With r2SCAN, we obtain for NiPd₂Sb₂ [Ibam] a shear modulus of 39.4 GPa, a Young's modulus of 106 GPa, a Poisson ratio of 0.35, a density of 9.59 g/cm³, a hydrostatic bulk modulus of 115 GPa and a universal anisotropy index of 0.71.

Calculations on ZnBeSe₂ [Cm] with r2SCAN yield a shear modulus of 40.8 GPa, a Young's modulus of 103 GPa, a Poisson ratio of 0.26, a density of 4.87 g/cm³, a hydrostatic bulk modulus of 71.7 GPa and a universal anisotropy index of 0.53.

Calculations on LaIrP [P2₁3] with r2SCAN yield a shear modulus of 32.0 GPa, a Young's modulus of 89.0 GPa, a Poisson ratio of 0.39, a density of 9.57 g/cm³, a hydrostatic bulk modulus of 135 GPa and a universal anisotropy index of 0.55.

In experiments on HfTiO4 (Pbcn), the density is 7.21 g/cm³. In experiments on HfTiO4 (columbite-type (alpha-PbO2), disordered cations, Pbcn), the bulk modulus is 147 GPa (ceramic, 300 K, high-pressure x-ray diffraction). With r2SCAN, we obtain for hafnium titanate (HfTiO₄) [P2/c] a shear modulus of 85.6 GPa, a Young's modulus of 225 GPa, a Poisson ratio of 0.31, a density of 7.67 g/cm³, a hydrostatic bulk modulus of 177 GPa and a universal anisotropy index of 1.3.

With r2SCAN, we obtain for antiperovskite Mn3SnN [Pm-3m] a shear modulus of 59.7 GPa, a Young's modulus of 147 GPa, a Poisson ratio of 0.23, a density of 7.24 g/cm³, a hydrostatic bulk modulus of 90.2 GPa and a universal anisotropy index of 0.17.

Calculations on C₂H₉GeNO [Pnma] with r2SCAN+rVV10 yield a shear modulus of 4.8 GPa, a Young's modulus of 12.2 GPa, a Poisson ratio of 0.26, a density of 1.73 g/cm³, a hydrostatic bulk modulus of 8.4 GPa and a universal anisotropy index of 1.5.

With r2SCAN, we obtain for Sr₂ZnSnS₅ [Cmc2₁] a shear modulus of 23.7 GPa, a Young's modulus of 60.7 GPa, a Poisson ratio of 0.28, a density of 4.11 g/cm³, a hydrostatic bulk modulus of 45.0 GPa and a universal anisotropy index of 1.4.

Calculations on BaNi₃As₂ [C2/m] with r2SCAN yield a shear modulus of 25.3 GPa, a Young's modulus of 68.1 GPa, a Poisson ratio of 0.35, a density of 7.14 g/cm³, a hydrostatic bulk modulus of 72.5 GPa and a universal anisotropy index of 4.5.

Calculations on CaPtCuAl₅ [Imm2] with r2SCAN yield a shear modulus of 56.7 GPa, a Young's modulus of 141 GPa, a Poisson ratio of 0.25, a density of 5.09 g/cm³, a hydrostatic bulk modulus of 92.1 GPa and a universal anisotropy index of 0.07.

Calculations on Mg₅Zn₄Al₄ [I4/m] with r2SCAN yield a shear modulus of 23.9 GPa, a Young's modulus of 63.5 GPa, a Poisson ratio of 0.33, a density of 3.47 g/cm³, a hydrostatic bulk modulus of 61.4 GPa and a universal anisotropy index of 0.73.

Calculations on Sc4Ag3Ga [P4/mmm] with r2SCAN yield a shear modulus of 35.8 GPa, a Young's modulus of 94.6 GPa, a Poisson ratio of 0.32, a density of 6.06 g/cm³, a hydrostatic bulk modulus of 88.4 GPa and a universal anisotropy index of 1.4.

With r2SCAN, we obtain for GdWN3 [P21/m] a shear modulus of 56.1 GPa, a Young's modulus of 148 GPa, a Poisson ratio of 0.32, a density of 8.05 g/cm³, a hydrostatic bulk modulus of 131 GPa and a universal anisotropy index of 0.75.

With r2SCAN, we obtain for PrScSi [I4/mmm] a shear modulus of 47.7 GPa, a Young's modulus of 117 GPa, a Poisson ratio of 0.22, a density of 4.75 g/cm³, a hydrostatic bulk modulus of 70.2 GPa and a universal anisotropy index of 0.24.

With r2SCAN, we obtain for Sm2CdGe2 [P4/mbm] a shear modulus of 48.6 GPa, a Young's modulus of 121 GPa, a Poisson ratio of 0.24, a density of 7.91 g/cm³, a hydrostatic bulk modulus of 77.1 GPa and a universal anisotropy index of 0.95.

With r2SCAN, we obtain for Sc5AgZn4 [P4/mmm] a shear modulus of 48.2 GPa, a Young's modulus of 121 GPa, a Poisson ratio of 0.26, a density of 5.26 g/cm³, a hydrostatic bulk modulus of 83.6 GPa and a universal anisotropy index of 1.0.

With r2SCAN, we obtain for Ag₅Al₂F₁₂ [C2/m] a shear modulus of 10.3 GPa, a Young's modulus of 29.2 GPa, a Poisson ratio of 0.42, a density of 5.18 g/cm³, a hydrostatic bulk modulus of 55.1 GPa and a universal anisotropy index of 8.0.

Calculations on Ca₂ScNbO₆ [P2₁/c] with r2SCAN yield a shear modulus of 95.7 GPa, a Young's modulus of 241 GPa, a Poisson ratio of 0.26, a density of 4.28 g/cm³, a hydrostatic bulk modulus of 166 GPa and a universal anisotropy index of 0.05.

With r2SCAN, we obtain for Zr₆CuAs₂ [P6̄2m] a shear modulus of 71.3 GPa, a Young's modulus of 180 GPa, a Poisson ratio of 0.26, a density of 7.10 g/cm³, a hydrostatic bulk modulus of 127 GPa and a universal anisotropy index of 0.08.

Calculations on Ag₂Cr₃TaS₈ [P222₁] with r2SCAN yield a shear modulus of 26.3 GPa, a Young's modulus of 71.2 GPa, a Poisson ratio of 0.35, a density of 4.97 g/cm³, a hydrostatic bulk modulus of 81.3 GPa and a universal anisotropy index of 0.37.

With r2SCAN, we obtain for SrRhPtGa₂ [P4/nmm] a shear modulus of 34.5 GPa, a Young's modulus of 93.4 GPa, a Poisson ratio of 0.35, a density of 9.01 g/cm³, a hydrostatic bulk modulus of 106 GPa and a universal anisotropy index of 0.08.

With r2SCAN, we obtain for BaIr₂Al₂ [P4/nmm] a shear modulus of 39.6 GPa, a Young's modulus of 105 GPa, a Poisson ratio of 0.32, a density of 9.51 g/cm³, a hydrostatic bulk modulus of 98.1 GPa and a universal anisotropy index of 0.22.

Calculations on BaTm₂Te₄ [Pnma] with r2SCAN+rVV10 yield a shear modulus of 24.9 GPa, a Young's modulus of 63.3 GPa, a Poisson ratio of 0.27, a density of 6.83 g/cm³, a hydrostatic bulk modulus of 46.3 GPa and a universal anisotropy index of 0.10.

Calculations on Ba₃Sb₂S₇ [C2/c] with r2SCAN+rVV10 yield a shear modulus of 18.2 GPa, a Young's modulus of 45.1 GPa, a Poisson ratio of 0.24, a density of 4.21 g/cm³, a hydrostatic bulk modulus of 28.9 GPa and a universal anisotropy index of 0.26.

With r2SCAN, we obtain for MgNiCuZn [F4̄3m] a shear modulus of 39.5 GPa, a Young's modulus of 106 GPa, a Poisson ratio of 0.35, a density of 6.79 g/cm³, a hydrostatic bulk modulus of 116 GPa and a universal anisotropy index of 7.6.

Calculations on Ti2CoIr [P4/mmm] with r2SCAN yield a shear modulus of 101 GPa, a Young's modulus of 260 GPa, a Poisson ratio of 0.29, a density of 10.2 g/cm³, a hydrostatic bulk modulus of 204 GPa and a universal anisotropy index of 0.04.

With r2SCAN, we obtain for strontium hexafluorogermanate (SrGeF₆) [R3̄] a shear modulus of 11.1 GPa, a Young's modulus of 25.2 GPa, a Poisson ratio of 0.14, a density of 3.80 g/cm³, a hydrostatic bulk modulus of 10.2 GPa and a universal anisotropy index of 19.

With r2SCAN+U, we obtain for Cu₃Mn₂O₈ [P1̄] a shear modulus of 36.2 GPa, a Young's modulus of 93.9 GPa, a Poisson ratio of 0.30, a density of 4.76 g/cm³, a hydrostatic bulk modulus of 62.6 GPa and a universal anisotropy index of 2.3.

With r2SCAN, we obtain for Ti₄CoIr [P4/mmm] a shear modulus of 91.5 GPa, a Young's modulus of 231 GPa, a Poisson ratio of 0.26, a density of 8.25 g/cm³, a hydrostatic bulk modulus of 164 GPa and a universal anisotropy index of 0.15.

With r2SCAN+rVV10, we obtain for C13H7Cl2FO2 [P21] a shear modulus of 4.9 GPa, a Young's modulus of 12.8 GPa, a Poisson ratio of 0.32, a density of 1.70 g/cm³, a hydrostatic bulk modulus of 11.5 GPa and a universal anisotropy index of 3.6.

With r2SCAN+rVV10, we obtain for RbNb₂PSe₁₀ [Pc] a shear modulus of 12.2 GPa, a Young's modulus of 30.9 GPa, a Poisson ratio of 0.26, a density of 4.83 g/cm³, a hydrostatic bulk modulus of 19.5 GPa and a universal anisotropy index of 1.8.

Calculations on YSc₂Al₉ [P4/mmm] with r2SCAN yield a shear modulus of 76.3 GPa, a Young's modulus of 178 GPa, a Poisson ratio of 0.17, a density of 3.29 g/cm³, a hydrostatic bulk modulus of 89.5 GPa and a universal anisotropy index of 0.00.

When V2N (P-31m) is measured, the density is 5.99 g/cm³. With r2SCAN, we obtain for divanadium nitride (V₂N) [Pbcn] a shear modulus of 155 GPa, a Young's modulus of 393 GPa, a Poisson ratio of 0.27, a density of 6.22 g/cm³, a hydrostatic bulk modulus of 284 GPa and a universal anisotropy index of 0.04.